Simulation summary

r2SCAN, against HSE06's band edges run on δ′-SrSiO3 [P21/c, No. 14], Si-site Nb finished: defect's donor level, below the conduction-band bottom = 2.47 eV, defect's acceptor level, above the valence-band top = 5.03 eV, defect's deepest level, from the nearer band edge = 2.47 eV
r2SCAN+rVV10 run on SO2F2 [P41212] finished: shear modulus = 5 GPa, Young's modulus = 13 GPa
r²SCAN run on EuGaSn [P63/mmc, No. 194] finished: elongation of the equilibrium shape = 1, flatness of the equilibrium shape = 1.11, mean surface energy of the equilibrium shape = 0.698 J/m², formation energy of a 5 nm particle = -0.520 eV per atom, sphericity of the equilibrium shape = 0.91
r²SCAN run on (001)-oriented La7ScTa8O8N16 surface [P1, No. 1] finished: surface energy = 1.53 J/m2
r2SCAN+rVV10 run on wallisite TlPbCuAs2S5 finished: formation energy = -0.37 eV/atom
HSE run on ordered GaTe0.25Se0.75 [Cm, No. 8] finished: calculated least direct gap = 1.58 eV
r²SCAN run on (11-1)-oriented ScZr5N4 surface [C2/m, No. 12] finished: surface energy = 1.98 J/m2
r²SCAN run on (20-1)-oriented AgSi15C16 surface [Cm, No. 8] (remark: may be polar) finished: surface energy = 2.62 J/m2
the study of a defect in HSE06 (with r2SCAN+rVV10's lattice and size correction) run on realgar (As4S4) [P21/c, No. 14], P at an interstitial site finished: defect's donor level by HSE06, below the conduction-band bottom = 1.99 eV, defect's acceptor level by HSE06, above the valence-band top = 1.07 eV, defect's deepest level by HSE06, from the nearer band edge = 1.07 eV
r²SCAN run on CoIr3 [P63/mmc, No. 194] finished: volume = 13.6 Å³/atom
r2SCAN+rVV10 run on Tl2Te3 [C2/c, No. 15] finished: formation energy = -0.22 eV/atom; vs experiment: formation enthalpy = -90.2 kJ/mol (at 298 K, by electromotive force measurements)
r2SCAN+rVV10 run on BaSrNi [P21/m, No. 11] finished: net magnetic moment = 0.00 μB/atom
HSE06+D3 run on ReTe2 [P-1, No. 2] finished: calculated band gap = 0.38 eV
the study of doping limits (r2SCAN+rVV10, against HSE06's band edges) run on Ag2MgSiSe4 [I-42m, No. 121] finished: n-type doping limit below the conduction-band bottom = 0.92 eV, p-type doping limit above the valence-band top = 0.08 eV
B3LYP run on Cu8Al7BO16 [R-3m] finished: density = 5.06 g/cm³, energy above competing phases = 152 meV/atom
r2SCAN+rVV10 run on Zn3BeSe4 [P-43m, No. 215] finished: calculated band gap = 2.49 eV